{"formula": "LuPdGa2", "sg": "Cmcm", "xc": "DFT (PBEsol)", "V/N [Å3/atom]": 17.3}
{"formula": "HfPtZn", "sg": "Cmcm", "xc": "DFT (r2SCAN)", "V/N [Å3/atom]": 17.0}
{"formula": "Li₂Ga", "sg": "Cmcm", "experiment": "volume = 15.83 Å³/atom (diffraction)", "xc": "r2SCAN+rVV10", "V/N [Å3/atom]": 15.1}
{"formula": "LaFeSi", "sg": "P4/nmm", "xc": "DFT (r2SCAN)", "V/N [Å3/atom]": 20.7}
{"formula": "La₂Cu₂Ga", "sg": "Cmmm", "xc": "DFT (r2SCAN)", "V/N [Å3/atom]": 22.5}
{"formula": "K₂SrV₄O₁₂", "sg": "P4/nbm", "experiment": "volume = 16.75 Å³/atom (diffraction)", "xc": "r2SCAN+U", "V/N [Å3/atom]": 16.7}
{"formula": "ordered Hg₀.₅Cd₀.₅Te", "sg": "P4̄m2", "xc": "r2SCAN+rVV10", "V/N [Å3/atom]": 34.7}
{"formula": "PbCu₂O₂", "sg": "C2/c", "experiment": "volume = 15.08 Å³/atom (diffraction)", "xc": "DFT (r2SCAN)", "V/N [Å3/atom]": 15.0}